Computed values

Calculations on the (1 1 0) surface plane of tetragonal Ti3Ta2Ru4Co (space group #99) (8.6 Å thick) with HISS yield a computed band gap of 0.00 eV.
With BLYP, we obtain for the (110) surface of Mg3ScNi4 (space group P4/mmm) (6.5 Å film) a work function of 3.13 eV.
With r²SCAN+rVV10, we obtain for a Cr substitutional on Cu in B2 PdCu (space group #221) (substitution level 1/16) a substitutional energy of -0.18 eV.
With LDA, we obtain for the (110) surface of Pd2Si (space group Fm-3m) (12.0 Å film) a density of states N(E) averaged over approximately EF ± 0.2 eV of 0.347 states/eV per atom.
With LDA (VWN), we obtain for the (1 0 0) surface plane of tetragonal In3Al2AsSb4 (space group #119) (8.9 Å thick) a computed band gap of 0.48 eV.
Calculations on a neutral missing Zr atom (next to 12 Co and 4 Zr) in monoclinic Zr3Co8Zn (space group #8) (36-site supercell) with r²SCAN yield a mean outward NN displacement Δr around the defect of -0.054 Å and a largest atomic shift in the host crystal of 0.427 Å.
Calculations on a neutral missing Cu atom in orthorhombic PtCuAl6 (space group #47) (32-atom cell, chemical potentials of the pure elements) with SevenNet-0 (machine-learned potential) yield a formation enthalpy of 0.59 eV.
With r²SCAN+D3(BJ)-ATM, we obtain for a Hf substitutional on Ti (site 2 of 2) in rhombohedral La4Ti3O12 (space group #148) (substitution level 1/6) a computed width of the largest electronic gap close to EF of 3.437 eV and a computed HOMO-LUMO gap of 3.437 eV. Measurements on La4Ti3O12 (R-3) find an optical gap of 3.9 eV (at an unstated temperature, from a diffuse-reflectance Tauc plot, on a powder).
With r²SCAN, we obtain for rhombohedral KRbSn2S3 (space group #166) an effective mass of electrons of 0.26 m_e.
With r²SCAN, we obtain for the (10-10) surface plane of kotulskite (palladium monotelluride) (space group #194) (3.6 Å thick) a mean distance to the closest neighbouring atom of 2.706 Å, a film thickness (nucleus to nucleus) of 1.889 Å and a minimum atomic pair distance r_min of 2.706 Å.
With r²SCAN+SOC, we obtain for the (1 0 1) surface plane of tetragonal Nb8Au (space group #139) (9.5 Å thick) (remark: doubtful: it includes the strain energy of another functional's geometry) a surface formation energy of 2.51 J/m2.
Calculations on hexagonal Sc2Ni3Si (space group #194) with PET-OMat-S (machine-learned potential) yield a formation energy from the elements of -0.73 eV atom⁻¹.